{"formula": "GaZn₂O₂N", "sg": "P6₃mc, no. 186", "case": "temperature: 300", "xc": "Boltzmann equation in PET-MAD, on a structure that the potential relaxed and DFT didn't", "average lattice thermal conductivity at 300 K from the Boltzmann transport equation with a machine-learned potential [W m⁻¹ K⁻¹]": 50.80, "κph at 300 K along the most thermally conductive direction, from the BTE using a machine learning potential (MLP) [W m⁻¹ K⁻¹]": 54.33, "smallest principal value of the MLIP-based BTE lattice thermal conductivity tensor at 300 K [W m⁻¹ K⁻¹]": 43.75, "ratio of maximum to minimum directional lattice thermal conductivity at 300 K from the Boltzmann transport equation with a machine learning interatomic potential": 1.24, "average isotopically pure lattice thermal conductivity at 300 K (BTE, machine-learning potential) [W m⁻¹ K⁻¹]": 56.56, "average fractional linewidth Γ/ω at T = 300 K from the phonon BTE with an ML potential [%]": 0.73}
{"formula": "ZrSn2O6", "sg": "P42/mnm", "xc": "PBEsol", "shear modulus G [GPa]": 89, "elastic modulus [GPa]": 232}
{"formula": "MgCN₂", "sg": "R3̄m, no. 166", "xc": "r2SCAN+rVV10", "formation energy per atom [eV per atom]": -0.8, "experiment": "formation enthalpy = -61 kcal/mol, or -0.661 eV/atom (298 K)"}
{"formula": "CuAl2-type NiTa₂(100) surface", "case": "no spin", "xc": "r2SCAN", "E_surf [J/m^2]": 3.0}
{"formula": "NdAsO3", "sg": "P21/m", "xc": "r2SCAN+rVV10", "remark": "4f levels left out", "calculated bandgap energy [eV]": 3.1}
{"formula": "In₂BaO₄", "sg": "P2₁/c, no. 14", "xc": "r2SCAN+rVV10", "shear modulus G [GPa]": 49, "elastic modulus [GPa]": 130}
{"formula": "Ga₂AgAsS₂", "sg": "P6₃mc, no. 186", "xc": "r2SCAN", "density [g/cm3]": 4.86, "energy relative to the most stable decomposition products [meV per atom]": 6, "cohesive energy [eV per atom]": 3.46}
{"formula": "CdGa2SnP4", "sg": "I-4", "xc": "HSE06+D3", "formation energy per atom [eV per atom]": -0.3}
{"formula": "Ni₃Ge(211) surface", "sg": "Pmmn, no. 59", "case": "no spin", "xc": "r2SCAN", "E_vac − EF [eV]": 4.9}
{"formula": "orthorhombic PdSi", "xc": "r2SCAN", "density [g/cm3]": 7.56, "cohesive energy [eV per atom]": 4.89, "DOS at the Fermi level [per eV per atom]": 0.249, "experiment": "density = 7.69 g/cm³"}
{"formula": "ZnTe", "sg": "P6₄22, no. 181", "xc": "r2SCAN+rVV10", "total magnetic moment per atom [μB per atom]": 0.0}
{"formula": "RhNaGeO₄", "sg": "P4₁22, no. 91", "xc": "r2SCAN", "r2SCAN-BTE κl ∥ a at 300 K [W m⁻¹ K⁻¹]": 17.24, "phonon thermal conductivity along b at 300 K from r²SCAN Boltzmann transport calculations [W m⁻¹ K⁻¹]": 17.24, "c-axis κ_lat at 300 K from first-principles Boltzmann transport (r²SCAN) [W m⁻¹ K⁻¹]": 18.38, "phonon MFP at 50% of cumulative κL at 300 K from the Boltzmann transport equation with r2SCAN [nm]": 113.8, "κL (avg., isotopically pure, 300 K, r2SCAN-BTE) [W m⁻¹ K⁻¹]": 17.85, "4-phonon to total scattering rate ratio for heat-carrying modes (phonon BTE, r2SCAN, 300 K) [%]": 2.7}
{"formula": "In₂Se₃", "sg": "Pc, no. 7", "xc": "r2SCAN", "cell volume per atom [Å3/atom]": 27, "experiment": "In2Se3 (R-3m): volume = 27.85 Å³/atom (diffraction)"}
{"formula": "ZnAg₂O₂", "sg": "P2₁/c, no. 14", "xc": "r2SCAN", "formation energy per atom [eV per atom]": -0.7}
{"formula": "Be2PtS3", "sg": "P-4m2", "xc": "r2SCAN", "r2SCAN-BTE κl ∥ a at 300 K [W m⁻¹ K⁻¹]": 61.26, "phonon thermal conductivity along b at 300 K from r²SCAN Boltzmann transport calculations [W m⁻¹ K⁻¹]": 61.26, "c-axis κ_lat at 300 K from first-principles Boltzmann transport (r²SCAN) [W m⁻¹ K⁻¹]": 11.08, "phonon MFP at 50% of cumulative κL at 300 K from the Boltzmann transport equation with r2SCAN [nm]": 116.1, "κL (avg., isotopically pure, 300 K, r2SCAN-BTE) [W m⁻¹ K⁻¹]": 46.47, "4-phonon to total scattering rate ratio for heat-carrying modes (phonon BTE, r2SCAN, 300 K) [%]": 4.5}
{"formula": "MoNb₂Se", "sg": "P4/nmm, no. 129", "case": "species: O2", "xc": "r2SCAN", "negative of the reaction energy for O₂ uptake [eV per molecule]": 8.72, "gravimetric O₂ uptake in the first step [%]": 1.1}
{"formula": "Sb5Te4", "sg": "P-3m1", "case": "(0001) surface", "xc": "r2SCAN+rVV10", "E_surf [J/m^2]": 0.3}
{"formula": "ordered Cu₂Te₂.₅Se₀.₅", "sg": "Pmmn, no. 59", "xc": "phonons alone in r2SCAN, at 300 K", "mean free path of conduction electrons at 300 K with the r2SCAN meta-GGA [nm]": 2.8}
{"formula": "MgAs₂Te₄", "sg": "R3̄m, no. 166", "xc": "HSE06+D3", "total magnetic moment per atom [μB per atom]": 0.0}
{"formula": "Al₅Zr₂Si(001) surface", "sg": "C2/m, no. 12", "xc": "r2SCAN", "E_surf [J/m^2]": 1.6}
{"formula": "PdCoO₂ delafossite", "xc": "Meep, on r2SCAN", "contrast for dense lines and spaces on the mask [%]": 97.3, "reticle-induced offset in best focus between two pitches [nm]": 6.4}
{"formula": "Ta₇AcO₁₉", "sg": "P1, no. 1", "xc": "HSE06", "cell volume per atom [Å3/atom]": 14}
{"formula": "AlYO₃ perovskite", "xc": "r2SCAN, quasi-harmonic to first order", "average linear CTE at 300 K (r2SCAN) [ppm/K]": 6.9, "mean αL (r²SCAN, 300–1000 K) [ppm/K]": 8.7, "mode-averaged Grüneisen parameter at 300 K calculated with the r²SCAN functional": 1.44, "isochoric temperature derivative of pressure at 300 K from r2SCAN [MPa/K]": 4.23, "experiment": "linear thermal expansion coefficient = 8.2 10⁻⁶/K"}
{"formula": "Li₄B₃C₅", "sg": "P6̄m2, no. 187", "xc": "r2SCAN", "shear modulus G [GPa]": 138, "elastic modulus [GPa]": 326}
{"formula": "SbTe₅", "sg": "P3̄m1, no. 164", "xc": "r2SCAN+rVV10", "total magnetic moment per atom [μB per atom]": 0.0}
{"formula": "cubic Laves phase Mg₂La", "xc": "PBEsol", "cell volume per atom [Å3/atom]": 27, "experiment": "volume = 28.49 Å³/atom (295 K, diffraction)"}
{"formula": "MgWMoN4", "sg": "P2/m", "case": "temperature: 300", "xc": "Boltzmann equation in r2SCAN", "average κL (r2SCAN, 300 K) [W m⁻¹ K⁻¹]": 58.2, "r2SCAN BTE phonon thermal conductivity κph in the direction of poorest heat conduction at 300 K [W m⁻¹ K⁻¹]": 30.14, "max-to-min anisotropy ratio of the phonon thermal conductivity at 300 K from r²SCAN BTE calculations": 2.92, "r2SCAN Boltzmann-equation mean phonon linewidth relative to frequency at 300 K [%]": 0.37, "fraction of the phonon thermal conductivity carried by interband tunneling at 300 K (r2SCAN BTE) [%]": 0.27}
{"formula": "WSc₂B₆", "sg": "R3̄m, no. 166", "xc": "r2SCAN", "room-temperature resistivity [uOhm cm]": 12}
{"formula": "TiMn₅O₁₂", "sg": "C2/m, no. 12", "xc": "HSE06", "largest local moment [Bohr magnetons]": 2.54, "magnetization [T]": 0.00, "energy gain of the FM state over the most stable alternative spin configuration [meV per magnetic atom]": -21}
{"formula": "Ni₅O₄S", "sg": "P6₃/mmc, no. 194", "case": "compare: mixture", "xc": "PBEsol", "volume V from the PBE functional revised for solids (PBEsol) [Å3/atom]": 9.44, "E_form at the PBEsol level [eV per atom]": -0.538, "highest PBEsol on-site magnetic moment [Bohr magnetons]": 1.29}
{"formula": "TaKN₂", "sg": "I4̄2d, no. 122", "xc": "SCAN", "formation energy per atom [eV per atom]": -1.1}
{"formula": "ZnBe2O3", "sg": "I-4m2", "case": "(100) surface", "xc": "r2SCAN", "E_surf [J/m^2]": 1.3}